First-principles data

Formula & Symmetry & Theory & C33 [GPa] & C44 [GPa] & C66 [GPa] & experiment \\
\hline
Y-Cu compound YCu2 & Imma, no. 74 & HSEsol & 129 & 17.5 & 4.4 & - \\
cubic Laves phase YAl2 & - & rev-vdW-DF2 & 176 & 57.7 & 57.7 & - \\
wurtzite CdSe & - & optB86b-vdW & 77.2 & 11.3 & 12.4 & C33 81.7 GPa (hexagonal, 298 K, ultrasound), C44 13.15 GPa (single crystal, 298 K), C66 14.3 GPa \\
diamond cubic Si & Fd-3m & PBE0 & 170 & 82.2 & 82.2 & C33 166.1 GPa (single crystal, sample axes, axes 1 and 2 not cube axes, laser ultrasonics group velocity), C44 79.56 GPa (cubic, single crystal) \\